Computed values

crystal & symmetry & system & method & result & experiment \\
\hline
CNNbV & P3m1 & - & PBE & V/N 9.9 Å^3/atom & - \\
ordered Mg$_{0.5}$Zn$_{0.5}$O & C2/m & -1% uniaxial strain along [001] & PBEsol & theoretical minimum direct energy gap 2.315 eV & Mg0.5Zn0.5O (alloy, P63mc): band gap 4.5 eV (film) \\
GeO$_8$Pb$_7$ & Cm & on the lattice of Sn7GeO8 & HSE06@PBE & theoretical electronic band gap 1.98 eV & - \\
Ga$_2$N$_4$ScY & R3m & - & PBEsol & theoretical minimum direct energy gap 1.091 eV & - \\